Simulation summary

Compound	Space group	Case	Theory	Remark	Calculated VBM–CBM gap [eV]	experiment
BaPbHf₂O₆	P4/mmm	-2.4% biaxial (001) strain at constant perpendicular cell length	GGA-PBE	-	3.51	-
MnCo₃	Pm3̄m	in the unit cell of MnZn₃	BLYP	-	0.00	-
Al₂AsP	R3m	-	HSE06@PBE	-	2.05	-
NaTl₃	Pm3̄m	-	GGA-PBEsol	-	0.00	-
silver sulfide	Fm3̄m	under an applied pressure of 4 GPa	PBE0	doubtful: the k-mesh, or the interpolation on it, may be too coarse	0.46	Ag2S (P21/c) at ambient pressure: band gap 1.0 eV (300 K)
Sc₂TaNbO₈	P2	ε_[001] = -1.5%, uniaxial	revTPSS	-	3.81	-
HfZr₃S₈	I4̄2m	-	GFN1-xTB (tight binding)	-	0.70	-
KH₂N	P4₂/ncm	-	r²SCAN	-	3.03	-
tantalum nickel sulfide	-	2D sheet	HSE	-	0.27	-
YLuSi₂O₇	C2	-	r²SCAN	-	5.36	-
WMoS₄	-	2D sheet, +6% in-plane uniaxial strain perpendicular to the shortest lattice vector	HSE06@PBE	-	1.93	-
SnSiO₄	Cmmm	ε_[001] = -1%, uniaxial	GW (G0W0@PBE)	-	3.76	-
wolframite-type scandium niobate	P2/c	(001)-plane biaxial strain: -1%	HSEsol	-	5.02	unstrained ScNbO4 (monoclinic wolframite-type, P2/c): band gap 4.8 eV (powder, UV-vis diffuse reflectance)
Pb₂HfTiO₆	P4mm	(100)-plane biaxial strain: -1.5%	r2SCANh	-	3.45	-
CaSi₆N₈	Imm2	-	HSE06@PBE	-	4.48	-
titanium dioxide	Pca2₁	in the unit cell of HfO₂	PBEsol0	-	4.09	unstrained TiO2 (phase not stated): band gap 3.22 eV